Computed values

band alignment (HSE06, as a correction to r²SCAN) predicts that the (001) face of monoclinic strontium yttrium tantalum oxide (Sr2YTaO6) in P2_1/c (remark: from the mean of two faces 1.4 eV apart; about 1.6 eV less on a face of like energy) has a conduction-band discontinuity ΔE_C with respect to GaN (HSE06 hybrid functional) of 2.76 eV.
In experiments on TaTe2 (C2/m), the density is 9.4 g/cm³. r²SCAN+D4 predicts that monoclinic tantalum telluride (TaTe2) in P2_1/m has a density ρ of 8.83 g/cm3 and a density of states at the Fermi level of 0.519 per eV per atom.
r²SCAN gives the (110) face of orthorhombic mercury cadmium tantalum oxide (HgCdTa2O7) in Imma a surface energy of 1.30 J/m^2.
r²SCAN predicts that higher manganese silicide Mn4Si7 has a max. atomic moment of 0.66 Bohr magnetons and a magnetization of 0.00 T.
In the lab, Rb2PtI6 (Fm-3m) shows a volume of 39.20 Å³/atom (diffraction). r²SCAN predicts that cubic Rb2PtI6 has a volume per atom of 40.9 A^3/atom.
r²SCAN gives tetragonal Ba3Ge2Si2Se in I4cm an incompressibility of 36 GPa.
r²SCAN predicts that trigonal rubidium thallium iodide (RbTl2I3) in P-3m1 has a calculated energy gap of 2.84 eV.
r²SCAN predicts that Cu29Se16 in Pm has a calculated energy gap of 0.00 eV.
r²SCAN+rVV10 predicts that monoclinic BiSc3Ge6Se12 in C2/m has a density ρ of 5.35 g/cm3 and a cohesive energy of 4.07 eV atom⁻¹.
r²SCAN+rVV10 predicts that the (130) face of orthorhombic strontium beryllium arsenide (Sr2BeAs2) in Ibam has a surface energy of 0.79 J/m^2.
r²SCAN predicts that triclinic Y7NbSn16 intermetallic in P-1 has a net magnetic moment μ of 0.00 μB per atom.
r²SCAN predicts that tetragonal RaZrTi5O3N5 in I4/mmm has a density ρ of 6.34 g/cm3, a signed distance to the hull of all other phases (positive above) of 72 meV atom⁻¹, a cohesive energy of 6.59 eV atom⁻¹ and a density of states at the Fermi level of 0.24 per eV per atom.